Simulation summary

DFT (PBEsol) predicts that Na4Li4HfSnO8 (No. 2) has a mean atomic volume of 12 Å³ per atom.
r2SCAN+SOC gives Ta3Zr2CN4 (P3m1) a mean atomic volume of 11 Å³ per atom.
SevenNet-0 (machine-learned potential) gives Mo2Ru7Co3 (Pm) a mean atomic volume of 14 Å³ per atom.
DFT (LDA) predicts that ZrTiVN3 (No. 156) has a mean atomic volume of 10 Å³ per atom.
SevenNet-l3i5 (machine-learned potential) predicts that Cs2RuF6 (No. 164) has a mean atomic volume of 20 Å³ per atom.
DFT (r2SCAN) predicts that Mg4RuCu3 (P4/mmm) has a mean atomic volume of 15 Å³ per atom.
PET-MAD-S 1.6 (machine-learned potential) predicts that Nb11W (Immm) (at 20 GPa) has a mean atomic volume of 16 Å³ per atom.
rev-vdW-DF2 predicts that GaN (Fmm2) has a mean atomic volume of 14 Å³ per atom. Experiment gives GaN (P63mc) a volume of 11.52 Å³/atom (diffraction).
DFT (PBEsol) predicts that orthorhombic inverse perovskite Sr3SiO has a mean atomic volume of 25 Å³ per atom. In the lab, it shows a volume of 25.54 Å³/atom (diffraction).
DFT (r2SCAN) predicts that Nb8CuNi3Ag12 (No. 166) has a mean atomic volume of 17 Å³ per atom.
rMS-RPBEl gives ZnSiSe (P3m1) (at 1 GPa) a mean atomic volume of 18 Å³ per atom.
GFN1-xTB (tight binding) gives corundum-type Ga2O3 (+2.4% biaxial strain in the (10-10) plane) a mean atomic volume of 11 Å³ per atom. Experiment gives unstrained Ga2O3 (C2/m) a volume of 10.44 Å³/atom (273 K, diffraction).
GFN1-xTB (tight binding) gives ST12 Si a mean atomic volume of 20 Å³ per atom. Measurements on Si (Fd-3m) find a volume of 20.02 Å³/atom (298 K, diffraction).
DFT (PBEsol) predicts that In2GaP2As (No. 8) has a mean atomic volume of 24 Å³ per atom.
PET-OMAD-S+D3(BJ) (machine-learned potential) gives scheelite-type LuVO4 (No. 88) a mean atomic volume of 11 Å³ per atom. Experiment gives LuVO4 (I41/amd) a volume of 12.80 Å³/atom (298 K, diffraction).
DFT (PBEsol) gives V2MoO8 (Cmm2) (+2% biaxial strain in the (010) plane) a mean atomic volume of 13 Å³ per atom. As measured, unstrained V2MoO8 (Cmm2) has a volume of 13.18 Å³/atom (diffraction).